First-principles data

Calculations on PtCuTi [P6₃/mmc] with PBEsol yield a V/N of 14.4 A^3/atom.
With PBEsol, we obtain for PbSnSi₂O₈ [C2/m] a V/N of 10.3 A^3/atom.
With HSE06, we obtain for NiPtZnTa [I4̄m2] a calculated Eg of 0.00 eV.
Experimentally, unstrained In2Au (Fm-3m) has a volume of 22.91 Å³/atom (diffraction). Calculations on blue gold (In₂Au) (+1.5% uniaxial strain along [110]) with PBEsol yield a V/N of 23.4 A^3/atom.
Calculations on Ca₃NF₃ [Pm3̄m] with r2SCAN yield a formation energy of -3.10 eV atom⁻¹.
With HSE06, we obtain for MgSrBa₂ [P4/mmm] a mean density of states in a window of roughly ±0.2 eV centred on EF of 1.091 states/eV per atom and a mean Fermi speed of 2.209 10⁵ m/s.
Calculations on SrAg₂I₄ [C2/m] with r2SCAN yield a lowest optical-branch frequency at the BZ center (negative for an imaginary mode) of 14.67 cm-1, a relative permittivity εr (electronic contribution, averaged over directions) of 3.876 and a static refractive index n(0) averaged over directions of 1.969.
With PET-OMat-S+D3(BJ) (machine-learned potential), we obtain for InHg₂AgTe₄ [I4̄2m] a compression modulus of 41 GPa.
With r2SCAN, we obtain for AlIn₃P₂As₂ [Amm2] (+1% uniaxial strain along [001]) a V/N of 25.7 A^3/atom.
With PET-OMAD-S (machine-learned potential), we obtain for 2H-NiBaO₃ (+2% biaxial strain in the (0001) plane) a strain energy Es of 6.697 meV per atom and a mean biaxial stress (tension positive) of 3.943 GPa.
Calculations on LaEuPo2 [P4/mmm] (+0.75% shear strain between [001] and [100]) with r2SCAN yield a net magnetic moment μ of 1.76 μ_B/atom.
With SevenNet-l3i5 (machine-learned potential), we obtain for PbBiO2F [P21/m] (+1.5% uniaxial strain along [001], other dimensions held) a strain energy Es of 0.808 meV per atom and a uniaxial stress (+ tensile, − compressive) of 0.834 GPa.
Calculations on AlAgSe₂ [R3̄m] (on the lattice of AgAlS2) with r2SCAN (remark: without LO-TO splitting) yield a highest-frequency Γ mode without LO–TO splitting of 445 cm-1.
With PET-OMat-S (machine-learned potential), we obtain for Cd₂Ge₂AsP₃ [C2] (remark: without LO-TO splitting) a highest-frequency Γ mode without LO–TO splitting of 355 cm-1.
With r2SCAN, we obtain for Tl₂PdF₆ [Fm3̄m] a formation energy of -1.80 eV atom⁻¹.
Calculations on AlZnMg₆ [Pm3̄] with PBEsol yield a compression modulus of 44 GPa.